{"compound": "orthorhombic tantalum vanadium molybdenum phosphide (TaVMo2P4)", "space_group": "Pmm2", "method": "PET-OMat-S (machine-learned potential)", "lowest optical phonon at the zone centre (negative if imaginary) [cm⁻¹]": 83.86}
{"compound": "SrSnCSe", "space_group": "R3m", "system": "at 2 GPa", "method": "PBE", "mean Fermi velocity [10⁵ m/s]": 2.080}
{"compound": "CaSn", "space_group": "Cmcm", "method": "TPSS", "density of states within about 0.2 eV of the Fermi level [states/eV per atom]": 0.491}
{"compound": "LiIO3", "space_group": "P63", "method": "GW (G0W0 from PBE)", "theoretical band gap [eV]": 5.44, "experiment": "band gap = 4.37 eV (room-temperature experimental gap)"}
{"compound": "trigonal copper tin fluoride (Cu2SnF6)", "space_group": "P-31m", "method": "PBEsol", "net magnetic moment [μB per atom]": 0.00}
{"compound": "trigonal CdZnSeTe", "space_group": "P3m1", "method": "PBE", "density [g/cm³]": 5.378, "mean distance to the nearest neighbour [Å]": 2.586, "lattice constant a [Å]": 4.372, "lattice constant c [Å]": 7.169, "mean distance from the Zn site to its 4 nearest neighbours [Å]": 2.632}
{"compound": "hexagonal magnesium thallium germanide (MgTlGe)", "space_group": "P6_3mc", "method": "PBEsol", "density [g/cm³]": 6.801, "mean distance to the nearest neighbour [Å]": 2.810, "lattice constant a [Å]": 4.470, "lattice constant c [Å]": 8.505, "mean distance from the Mg site to its 9 nearest neighbours [Å]": 3.154}
{"compound": "trigonal GeSc2Sb2Te7", "space_group": "P-3m1", "method": "rev-vdW-DF2", "volume [Å³ per atom]": 30.5}
{"compound": "monoclinic BST50", "space_group": "Pm", "system": "P = 2 GPa", "method": "PBE", "volume [Å³ per atom]": 12.6}
{"compound": "hexagonal niobium molybdenum nitride (Nb2MoN3)", "space_group": "P-6m2", "system": "P = 4 GPa", "method": "LDA", "lattice constant a [Å]": 2.888, "lattice constant c [Å]": 8.431, "density [g/cm³]": 8.831, "mean distance to the nearest neighbour [Å]": 2.174, "mean distance from the Mo site to its 6 nearest neighbours [Å]": 2.158}
{"compound": "rhombohedral Pb4CdSeTe4", "space_group": "R3m", "method": "PBE", "volume [Å³ per atom]": 32.9}
{"compound": "tetragonal barium vanadium oxide (Ba3VO5)", "space_group": "I4/mcm", "method": "PBE+U", "net magnetic moment [μB per atom]": 0.00}